## tetragonal ordered CdSe0.5S0.5 [I-42d, No. 122]
HSE06 results
magnetic moment: 0.0 μB per atom

## HfGeO4 [I41/a], temperature: 300
Boltzmann equation in r2SCAN+rVV10 results
mean lattice thermal conductivity at 300 K by the Boltzmann equation in r2SCAN: 13.06 W/(m K)
lattice thermal conductivity in r2SCAN with dispersion forces at 300 K in the worst direction: 10.4 W/(m K)
ratio of the best direction's lattice thermal conductivity to the worst's at 300 K by the Boltzmann equation in r2SCAN: 1.38
mean width of the phonons, as a share of their frequency, at 300 K by the Boltzmann equation in r2SCAN: 1.00 %
share of the lattice thermal conductivity that is tunnelling between modes at 300 K by the Boltzmann equation in r2SCAN: 3.00 %

## antiperovskite Mn4N [Pm-3m]
r2SCAN results
density: 6.19 g/cm³
energy above competing phases: -17 meV/atom
cohesive energy: 3.85 eV/atom
states at Fermi level: 0.44 per eV per atom
experiment: density 6.76 g/cm³ (X-ray)

## Tl2Ca2Pb2Mg3Ge4Se16 [I-42d]
HSE06 results
magnetic moment: 0.0 μB per atom

## tetragonal YPtSi3(1 1 2) slab [I4mm, No. 107]
r2SCAN results
surface energy: 1.0 J/m²

## rhombohedral BaSnF6 [R-3, No. 148]
r2SCAN results
shear modulus: 26 GPa
Young's modulus: 66 GPa

## AlSbSe3 [Cmc21]
r2SCAN+rVV10 results
calculated band gap: 1.6 eV

## orthorhombic LiCuSi(2 1 0) slab [Pnma, No. 62]
r2SCAN results
surface energy: 0.7 J/m²

## orthorhombic CdZnSiSe4 [P222, No. 16]
r2SCANh results
volume: 25 Å³ per atom

## NiAl9 [P4/mmm]
r2SCAN results
phonon-limited resistivity at 300 K along the best direction in r2SCAN: 4.38 μΩ cm
ratio of the highest to the lowest resistivity by direction in r2SCAN: 2.24
phonon-limited resistivity at 77 K by Ziman's formula in r2SCAN: 0.54 μΩ cm
rise of the phonon-limited resistivity with temperature at 300 K in r2SCAN: 0.397 % per K
Drude lifetime of the electrons at 300 K in r2SCAN: 13.4 fs
plasma energy in r2SCAN: 8.24 eV

## cubic Tl2BiSb [Fm-3m, No. 225]
G₀W₀@r2SCAN results
lifetime of electrons at 2 eV by G0W0: 6.4 fs
inelastic mean free path of electrons at 2 eV by G0W0: 5.4 nm
inelastic mean free path of electrons at 5 eV by G0W0: 1.7 nm
lifetime of holes at 2 eV by G0W0: 4.3 fs
inelastic mean free path of holes at 2 eV by G0W0: 3.7 nm

## tetragonal AlSnNbO6 [P4_2nm, No. 102]
r2SCAN results
magnetic moment: 0.0 μB per atom

## orthorhombic Ag2HgBr4(2 4 1) slab [Cmmm, No. 65]
r2SCAN+rVV10 results
surface energy: 0.3 J/m²

## Pd6Te [R-3m]
r2SCAN results
density: 11.29 g/cm³
energy above competing phases: 35 meV/atom
states at Fermi level: 0.72 per eV per atom

## tetragonal Pr8YGa [P4/mmm, No. 123]
r2SCAN results
density: 6.20 g/cm³
energy above competing phases: 39 meV/atom
states at Fermi level: 0.92 per eV per atom

## orthorhombic NiIrSi [Pnma, No. 62]
r2SCAN results
rise of the highest Raman-active line for 1% of linear compression: 20.8 cm⁻¹

## trigonal LiFeRhSi3 [P-3m1, No. 164]
r2SCAN results
density: 5.94 g/cm³
energy above competing phases: 259 meV/atom
cohesive energy: 4.54 eV/atom
states at Fermi level: 0.18 per eV per atom

## tetragonal LiSiC2 [I4_1/amd, No. 141]
r2SCAN results
magnetic moment: 0.0 μB per atom

## Hf2AlC MAX phase [P63/mmc]
PBEsol results
bulk modulus: 144 GPa

## monoclinic Ti3O5 [C2/m, No. 12]
r2SCAN+U with the gap of HSE06, with independent particles results
film's extinction coefficient k at 365 nm: 0.21
film's refractive index n at 365 nm: 2.24

## InSbSe3 [Pnma]
HSE06+D3 results
calculated least direct gap: 1.69 eV
calculated band gap with spin-orbit coupling: 1.42 eV
density: 6.16 g/cm³
energy above competing phases: -12 meV/atom
experiment: band gap 0.92 eV (optical measurement); InSbSe3 (α, orthorhombic): density 6.11 g/cm³ (calculated from lattice parameters)

## tetragonal KVCl6 [I-4, No. 82]
r2SCAN results
electronic permittivity by r2SCAN: 4.64

## hexagonal Mg2BeP2 [P6_3/mmc, No. 194]
HSE06 results
calculated least direct gap: 2.69 eV
density: 2.08 g/cm³
energy above competing phases: 90 meV/atom

## orthorhombic Hf3SnO8 [Immm, No. 71]
r2SCAN results
volume: 12 Å³ per atom

## sulvanite-type Cu3TaSe4(1 0 0) slab [P-43m, No. 215]
r2SCAN+rVV10 results
surface energy: 0.6 J/m²

## orthorhombic Pd2Pt(0 1 3) slab [Immm, No. 71]
r2SCAN+rVV10 results
work function: 5.5 eV

## trigonal Ac4IrCSeI [P3m1, No. 156]
r2SCAN results
magnetic moment: 0.0 μB per atom

## hexagonal Ti3B2S2 [P-6m2, No. 187]
r2SCAN results
formation energy: -1.4 eV per atom

## NaCaCu2H6 [P4/mmm]
r2SCAN results
density: 3.69 g/cm³
energy above competing phases: 13 meV/atom
cohesive energy: 2.75 eV/atom
states at Fermi level: 0.10 per eV per atom

## cubic MgO [Fm-3m, No. 225], temperature: 300
Boltzmann equation in PET-OMat, on a structure that the potential relaxed and DFT didn't results
mean lattice thermal conductivity at 300 K by the Boltzmann equation in a learned potential: 44.60 W/(m K)
lattice thermal conductivity in its best direction at 300 K by the Boltzmann equation in a learned potential: 44.60 W/(m K)
lattice thermal conductivity in its worst direction at 300 K by the Boltzmann equation in a learned potential: 44.60 W/(m K)
ratio of the best direction's lattice thermal conductivity to the worst's at 300 K by the Boltzmann equation in a learned potential: 1.00
mean lattice thermal conductivity with one isotope of each element at 300 K by the Boltzmann equation in a learned potential: 49.27 W/(m K)
mean width of the phonons, as a share of their frequency, at 300 K by the Boltzmann equation in a learned potential: 0.94 %
experiment: thermal conductivity 36 W/(m K) (approximate value)

## tetragonal Li2ZnTiO4 [I-42m, No. 121], temperature: 300
r2SCAN+U results
lattice thermal conductivity along c at 300 K by the Boltzmann equation in r2SCAN+U: 12.83 W/(m K)
rise in the lattice thermal conductivity in r2SCAN+U at 300 K with one isotope of each element: 6.2 %

## Y2ScIrS6 [P21/c], (11-1) surface
r2SCAN results
remark: may be polar
surface energy: 0.9 J/m²